Computed values

Within DFT-PBEsol, In₄NP₂Sb (space group Cm) is found to have a formation energy of -0.01 eV/atom.
Within HSE06@PBE, CaH₂I₂K₂ (space group P4/mmm) is found to have a computed band gap of 4.71 eV.
Within RPBE, InNiSn (space group F4̄3m) is found to have a density of states within about 0.2 eV of the Fermi level of 0.420 states/eV per atom and a mean Fermi velocity of 8.428 10⁵ m/s.
Within DFT-HSE06, cubic perovskite O₃PbSn (space group Pm3̄m) is found to have a computed band gap of 3.09 eV. Experimentally, O3PbSn (Fd-3m) has a band gap of 2.8 eV (powder, UV-vis diffuse reflectance).
Within DFT-PBEsol, Al2O3 (space group R3m) is found to have a lowest optical phonon at the zone centre (negative if imaginary) of 225.7 cm⁻¹, a mean electronic relative permittivity of 3.293, a long-wavelength refractive index (mean over directions) of 1.815 and a birefringence (extraordinary less ordinary index) of -0.037. In the lab, Al2O3 (corundum, R-3c) shows a size of the birefringence of 0.008 (single crystal, visible). In the lab, Al2O3 (phase not stated) shows an electronic permittivity of 3.1 (from n squared) and a refractive index of 1.76 (mean index).
BaTaO3 (space group Pm-3m) was studied in DFT-PBEsol, where its volume equals 13.6 Å³/atom.
TlI-type SSn (uniaxially strained by -1.2% along [001]) was studied in mBJ, where its hole mass (harmonic mean over directions) equals 0.145 m_e. As measured, unstrained SSn (orthorhombic, Pnma) has a hole mass of 0.95 m_e (density-of-states).
MgZnO2 (space group P3m1) (+2% biaxial strain in the (0001) plane) was studied in DFT-PBE, where its energy relative to the unstrained cell equals 5.721 meV/atom and its mean in-plane stress, positive in tension equals 3.687 GPa.
rock-salt InN (space group Fm-3m) was studied in DFT-PBE, where its bulk modulus equals 159 GPa. As measured, it has a bulk modulus of 163 GPa (rock-salt, high-pressure phase, zero-pressure value, energy-dispersive XRD).
Within DFT-r2SCAN, Sn3Sb2 (space group Pn-3m) (remark: doubtful: the k-mesh, or the interpolation on it, may be too coarse) is found to have a density of states within about 0.2 eV of the Fermi level of 0.330 states/eV per atom.
Within PET-OMat-S (machine-learned potential), As₂In₄PSb (space group Cm) is found to have a lowest optical phonon at the zone centre (negative if imaginary) of 37.07 cm⁻¹.
Within DFT-PBEsol, a 2D form of Ge₅S₃Se₅Sn₃ is found to have a computed smallest direct gap of 1.138 eV.
Within PBEsol+D3, BiCl₂PrS₂ (space group P4mm) is found to have a magnetic moment of 0.33 μB/atom.
A 2D form of ordered MoSe₀.₅S₁.₅ was studied in GLLB-SC, where its electron effective mass equals 0.46 m_e.
Within DFT-PBE, BaGe (space group Cmcm) (+2% uniaxial strain along [001], other dimensions held) (remark: doubtful) is found to have a mean Fermi velocity of 3.218 10⁵ m/s.
Hf₃PbSe₈ (space group Cmmm) (uniaxially strained by -0.75% along [010]) was studied in RPBE, where its density of states within about 0.4 eV of the Fermi level equals 0.426 states/eV per atom.